Task: estimate the HSE06 hybrid DFT result for Ca substituting for Mg (next to 12 Mg) in Mg3Sc2Ru [P4/mmm] (1 in 27).
Answer: substitution energy 0.21 eV

Q: What does r2SCAN meta-GGA give for CuGaCr4S8 [F-43m] (remark: not the ground state)?
A: The lattice constant a is 9.950 Å.
In experiments on it, a = 9.907 Å (cubic breathing pyrochlore (A-site ordered spinel), 35 K, powder XRD).

Q: What does HISS give for Zr2PtGe(010) [P21/m, monoclinic] (thickness t = 7.8 Å)?
A: The density of states within about 0.2 eV of the Fermi level is 0.461 states/eV per atom.

Q: What does DFT (PBEsol) give for Sr3Co2O4Cl2(101) [I4/mmm, tetragonal] (thickness t = 11.4 Å)?
A: The surface energy is 0.86 J/m2.

Q: What does DFT (PBEsol) give for Ti4InN2S [Amm2, orthorhombic]?
A: The density of states within about 0.4 eV of the Fermi level is 0.486 states/eV per atom.

Task: estimate the vdW-DF3-opt2 result for the (001) surface of Hf4VC5 [I4/mmm] (11.2 Å film) (remark: doubtful: it includes the strain energy of another functional's geometry).
Answer: surface energy 2.04 J/m2

Task: estimate the rMS-RPBEl result for CaFe2Si2(101) [I4/mmm, tetragonal] (thickness t = 10.8 Å).
Answer: density of states within about 0.2 eV of the Fermi level 0.332 states/eV per atom, spin polarisation near the Fermi level 35.38 % and largest spin moment on one atom 2.067 μB

Q: What does MACE-MPA-0 (machine-learned potential) give for a neutral rhodium interstitial (Rh_i) in La2Rh4InSn3 [P-4m2, tetragonal] (30-atom supercell, referenced to the pure elements) (remark: doubtful)?
A: The defect formation energy is 0.03 eV.

Q: What does TM give for HfZrN2O(100) [I4mm, tetragonal] (thickness t = 6.0 Å)?
A: The ionization energy is 4.64 eV.

Task: estimate the r2SCAN+rVV10 result for the (010) surface of NaNiO2 [Pmmn] (4.5 Å film) (remark: doubtful: the average over energy may be far from the value at the Fermi level itself, and can even change the other way).
Answer: density of states within about 0.2 eV of the Fermi level 0.366 states/eV per atom

Q: What does PET-OMAD-S (machine-learned potential) give for AlNbC2 [R-3m, rhombohedral]?
A: The volume is 10.3 Å³/atom.

Task: estimate the SevenNet-l3i5 (machine-learned potential) result for a neutral interstitial oxygen atom (O_i) in Y3PtAl3Ge2 [P-62m, hexagonal] (27-atom supercell, referenced to the pure elements).
Answer: defect formation energy -2.80 eV